DFT results

Within OFR2, L21 AlFe2Nb ((110) biaxial strain, ε = +1%) is found to have a volume per atom of 12.7 Å^3/atom.
Nb2Hf2CN2 in Imm2 was studied in PET-OMat-S (machine-learned potential), where its volume per atom equals 13.0 Å^3/atom.
Within optB88-vdW, chalcopyrite SnMgP2 is found to have a volume per atom of 26.0 Å^3/atom.
Within r2SCAN, Mg3ZnSeTe2S in Pm is found to have a volume per atom of 27.7 Å^3/atom.
Al2BaC2 in P-3m1 was studied in PET-MAD-S 1.6 (machine-learned potential), where its volume per atom equals 15.3 Å^3/atom.
When AlAs (F-43m) is measured, the volume is 22.67 Å³/atom (diffraction). Within HSE06, wurtzite AlAs in P6_3mc is found to have a volume per atom of 22.9 Å^3/atom.
Within PBEsol, RhHf3 in Fm-3m is found to have a volume per atom of 18.5 Å^3/atom.
VNb2TiN4 in Pmm2 was studied in PBEsol, where its volume per atom equals 9.7 Å^3/atom.
WNbVP3 in R3 was studied in r2SCAN, where its volume per atom equals 14.6 Å^3/atom.
Within r2SCAN+SOC, Ga2AuCu3Ca4 in Cm ((001) biaxial strain, ε = +2%) is found to have a volume per atom of 21.7 Å^3/atom.
Zn3Cd4S7 in R3m was studied in r2SCAN, where its volume per atom equals 22.8 Å^3/atom.
When CuTe (Pmmn) is measured, the volume is 21.37 Å³/atom (diffraction). CuTe in P4_2/mnm was studied in r2SCAN, where its volume per atom equals 25.2 Å^3/atom.